Within r2SCAN+D3(BJ), indium monotelluride (InTe) in No. 160 is found to have a calculated band gap of 0.77 eV. When InTe (tetragonal TlSe-type, I4/mcm) is measured, the band gap is 0.4 eV (77 K, scanning tunnelling spectroscopy).
WMoS2Se2 in Pm (-4.5% biaxial strain in the (001) plane) was studied in GLLB-SC, where its calculated band gap equals 1.41 eV. In experiments on WMoS2Se2 (alloy, P63/mmc), the optical gap is 1.74 eV (nanostructure, UV-Vis absorbance).
La2TaNbO8 in No. 5 ((100) in-plane biaxial strain of -0.75%) was studied in HSE06@PBE, where its calculated band gap equals 5.74 eV.
Within DFT (PBE), Cu6ZnBi in Pmm2 (+2% biaxial strain in the (010) plane) is found to have a calculated band gap of 0.00 eV.